| compound | symmetry | system | experiment | theory | remark | calculated E_gap [eV] |
|---|---|---|---|---|---|---|
| NbTe₃ | Cmcm, no. 63 | - | - | DFT-r2SCAN | - | 0.00 |
| YSc₂Pd₄Zn(11-20) surface | R-3m, no. 166 | 6.8 Å thick layer | - | DFT-HSE06 | - | 0.00 |
| Sr2PdAl | R3m | (11-20) surface, 13.1 Å film | - | HSE03 | - | 0.00 |
| Y₆Rh₅Ga(001) surface | Immm, no. 71 | 7.2 Å thick layer | - | DFT-HSE06 | - | 0.00 |
| HfIr8 | I4/mmm | (110) surface, 11.6 Å film | - | DFT-HSE06 | - | 0.00 |
| BSe | Fmm2 | sheet, 1 layer | - | HISS | - | 3.88 |
| K₄InBr₅ | I4/m, no. 87 | - | - | PBEsol+D3 | - | 2.92 |
| Zn2Cd3STe4 | Cm | - | - | DFT-HSE06 | - | 1.49 |
| Ta₅Mn₄Fe(110) surface | P4/mmm, no. 123 | 4.3 Å thick layer | - | HISS | - | 0.00 |
| CsRbH₂Cl₄(100) surface | I422, no. 97 | 10.7 Å thick layer | - | DFT-HSE06 | - | 6.37 |
| Ir₄Rh₆Ni₃Pt | P1, no. 1 | - | - | HISS | - | 0.00 |
| FeCo4 | I4/m | (100) surface, 9.4 Å film | - | WC | - | 0.00 |
| Mg2GeSiO6 | P21/c | (010) surface, 10.1 Å film | - | DFT-HSE06 | - | 4.51 |
| AlB2-type ScZn₂(11-20) surface | - | 8.6 Å thick layer | - | DFT-PBEsol | - | 0.00 |
| wolframite-type scandium niobate(010) surface | P2/c, no. 13 | 5.7 Å thick layer | bulk ScNbO4 (monoclinic wolframite-type, P2/c): band gap = 4.8 eV (powder, UV-vis diffuse reflectance) | r2SCAN+D3(BJ)-ATM | - | 4.38 |
| SnTeS₄ | C2/m, no. 12 | isolated sheet, 5 layers thick | - | SG4 | doubtful: the cell may not be fully relaxed | 0.64 |
| strontium zinc oxide (SrZnO₂) | Pnma, no. 62 | - | SrZnO2 (Pnma): band gap = 3.95 eV (nanostructure, optical absorption edge) | DFT-PBEsol | - | 2.21 |
| ordered Hg₀.₅Zn₀.₅S | Pna2₁, no. 33 | - | - | DFT-r2SCAN | - | 1.08 |
| Nb₂B₃(001) surface | Cmcm, no. 63 | 4.7 Å thick layer | - | DFT-HSE06 | - | 0.00 |
| V4Cr2Mn3 | P-3m1 | (11-20) surface, 8.0 Å film | - | HSEsol | - | 0.00 |
| IrPt₄Pd₃(100) surface | I4/mmm, no. 139 | 5.8 Å thick layer | - | DFT-HSE06 | - | 0.00 |
| ordered K₀.₂₅Na₁.₇₅O | Imm2, no. 44 | - | - | DFT-HSE06 | - | 2.33 |
| AuBi(010) surface | Fddd, no. 70 | 9.1 Å thick layer | - | DFT-PBEsol | - | 0.00 |
| Ni₃CuAl₂(110) surface | P4/mmm, no. 123 | 6.1 Å thick layer | - | HISS | - | 0.00 |